First-principles data

With r2SCAN, we obtain for the (100) facet of orthorhombic YNiSi3 (yttrium nickel silicide) (No. 65) (3.9 Å slab) a computed band gap of 0.00 eV. In experiments on bulk YNiSi3 (Cmmm), the band gap is 0 eV (a metal, no gap). With PBE, we obtain for FeB-type ZrGe a computed band gap of 0.00 eV. As measured, it has a band gap of 0 eV (metallic, no gap). Calculations on the (110) facet of tetragonal HfTaB2 (hafnium tantalum boride) (No. 123) (4.7 Å slab) with r2SCAN+rVV10 yield a computed band gap of 0.00 eV. With HSE06, we obtain for SnGeSi6O16 (C2/m) a computed band gap of 5.47 eV. With HSE06, we obtain for the (010) facet of orthorhombic HfTiO4 (hafnium titanium oxide) (No. 18) (5.1 Å slab) a computed band gap of 4.54 eV. As measured, HfTiO4 (orthorhombic, Pbcn) has an optical gap of 3.42 eV (film, annealed, indirect allowed transition, XPS Hf:Ti 0.38:0.62, optical absorption). Calculations on monoclinic Ga3AlN4 (gallium aluminum nitride) (No. 8) with GW (G0W0 from PBE) yield a computed band gap of 3.45 eV. Experimentally, Al0.25Ga0.75N (alloy) has an optical gap of 4.2 eV (film, nanostructure, 10 K, approximate absorption edge, waveguide layer in GaN quantum dot heterostructure, photoluminescence excitation). Calculations on a sheet of graphite (C) (P63/mmc) (2 layers) with r2SCAN+rVV10 yield a computed band gap of 0.00 eV. In experiments on C (P63/mmc), the band gap is 0.0 eV (film, 1 layer, electrical transport in field-effect transistors). With HSE06@PBE, we obtain for the (010) facet of monoclinic Ga4AlPAs4 (No. 8) (6.0 Å slab) a computed band gap of 0.86 eV. With PBE+D3(BJ), we obtain for a 2D form of monoclinic InGa3Se4 (indium gallium selenide) (No. 8) (layer count 1) a computed band gap of 1.81 eV. With PBEsol, we obtain for Si2SnGe (P-4m2) (remark: doubtful: the gap is so narrow that the bands may be crossed or inverted) a computed band gap of 0.12 eV. With PBEsol, we obtain for a sheet of YF a computed band gap of 0.00 eV. Calculations on the (11-20) facet of trigonal GaAl2AsSb2 (No. 156) (8.6 Å slab) with HSE06@PBE yield a computed band gap of 1.40 eV. Calculations on m-HfO2 with LAK yield a computed band gap of 4.78 eV. Experiment gives it a band gap of 5.8 eV (monoclinic). Calculations on orthorhombic NaNO2 (No. 44) with PBEsol yield a computed band gap of 2.41 eV. In experiments on it, the optical gap is 3.14 eV (single crystal, 298 K, approximate, optical absorption edge). With PBE, we obtain for orthorhombic BaNiF4 (barium nickel fluoride) (No. 36) a computed band gap of 1.26 eV. Calculations on a 2D form of rhombohedral BaSnPCl (No. 160) (layer count 1) with LDA yield a computed band gap of 1.15 eV. Calculations on the (110) facet of D03 Fe3Ga (4.0 Å slab) with PBEsol yield a computed band gap of 0.00 eV. Calculations on the (0001) surface of Cu3Sn (P63/mmc) (8.6 Å film) with PBE yield a computed band gap of 0.00 eV. Experimentally, bulk Cu3Sn (Cmcm) has a band gap of 0 eV (metallic, no gap). With rev-vdW-DF2, we obtain for a 2D form of orthorhombic TlF (No. 57) (layer count 1) a computed band gap of 3.61 eV. With HSE06@PBE, we obtain for the (111) surface of vacancy-ordered double perovskite Cs2SnBr6 (Fm-3m) (6.2 Å film) a computed band gap of 2.89 eV. Calculations on the (100) facet of monoclinic Ti2SiGe (No. 12) (4.4 Å slab) with r2SCAN yield a computed band gap of 0.00 eV. Calculations on the (11-20) surface of hexagonal diamond Si (P63/mmc) (7.7 Å film, hydrogen-capped) with PBE0@PBE yield a computed band gap of 2.99 eV. Experimentally, bulk Si (4-layer polytype, P63/mmc) has a band gap of 1.2 eV (optical transmission). Calculations on InGaZnO4 (Imma) with r2SCAN+D4 yield a computed band gap of 2.33 eV. As measured, InGaZnO4 (R-3m) has a band gap of 3.5 eV (single crystal). Calculations on the (11-20) facet of hexagonal SrLa intermetallic (No. 187) (11.6 Å slab) with optB88-vdW yield a computed band gap of 0.00 eV.